DFT results

DFT (r2SCAN) gives trigonal Ti₂Ge₃C₅ (#156) a mean atomic volume of 12.4 A^3/atom.
rVV10 predicts that tetragonal TiGaO (#129) has a mean atomic volume of 14.5 A^3/atom.
MS1 predicts that hexagonal Ta₂CB (#187) has a mean atomic volume of 13.6 A^3/atom.
In the lab, ZrCl2 (R3m) shows a volume of 21.33 Å³/atom (diffraction). optB88-vdW predicts that 3R-ZrCl₂ (#160) has a mean atomic volume of 21.5 A^3/atom.
WC predicts that monoclinic ordered AgGaS₀.₅Te₁.₅ (#5) (pressure: 1.5 GPa) has a mean atomic volume of 26.8 A^3/atom.
DFT (PBEsol) predicts that triclinic ordered CdS₀.₂Te₀.₆Se₀.₂ (#1) has a mean atomic volume of 30.8 A^3/atom.
DFT (r2SCAN) predicts that orthorhombic Ta₂TiC₃ (#71) has a mean atomic volume of 10.8 A^3/atom.
DFT (r2SCAN) gives ZrCuAl2 (P4/mmm) a mean atomic volume of 16.2 A^3/atom.
HSE06+D3 gives 3R-InSe (-2% uniaxial deformation along [11̄00]) a mean atomic volume of 29.8 A^3/atom.
r2SCAN+rVV10 gives tetragonal Ru₃NbTaW (#99) a mean atomic volume of 15.4 A^3/atom.
HISS gives rhombohedral Au₃Sr₂Si (#166) a mean atomic volume of 22.1 A^3/atom.
TM gives monoclinic HgCdBeSe₃ (#8) a mean atomic volume of 24.1 A^3/atom.
BEEF-vdW gives orthorhombic MoZr₂HfN₄ (#47) a mean atomic volume of 11.6 A^3/atom.
DFT (r2SCAN) gives MgZnSe2 (R3m) a mean atomic volume of 24.4 A^3/atom.
HISS predicts that rhombohedral Ga₇As₄Sb₃ (#160) has a mean atomic volume of 24.9 A^3/atom.
When V5S4 (I4/m) is measured, the volume is 14.47 Å³/atom (diffraction). hybrid DFT (HSE06) predicts that tetragonal V₅S₄ (#87) has a mean atomic volume of 13.6 A^3/atom.
DFT (r2SCAN) predicts that tetragonal Al₂AgLiSe₄ (#121) has a mean atomic volume of 23.7 A^3/atom.
PET-MAD-S 1.6 (machine-learned potential) predicts that rhombohedral AuAg₃TeSe (#146) (+1.6% isotropic strain within the (0001) plane) has a mean atomic volume of 24.8 A^3/atom.
PET-OMat-S (machine-learned potential) predicts that rhombohedral AlBN₂ (#160) (+1.5% uniaxial deformation along [0001]) has a mean atomic volume of 8.4 A^3/atom.
PET-OMAD-S (machine-learned potential) gives tetragonal Cu₂SrO₂ (#141) (-2% uniaxial deformation along [001]) a mean atomic volume of 14.3 A^3/atom.
rev-vdW-DF2 predicts that tetragonal InAuCa₂ (#123) has a mean atomic volume of 25.9 A^3/atom.
Tersoff (force field) gives Ge5Si3 (Cm) (+1% biaxial strain in the (010) plane) a mean atomic volume of 21.9 A^3/atom.
DFT (r2SCAN) gives Hf3SnO8 (P-43m) a mean atomic volume of 11.1 A^3/atom.
r2SCAN+D3(BJ) gives NbMoSi4 (C2/m) (at 1.5 GPa) a mean atomic volume of 13.7 A^3/atom.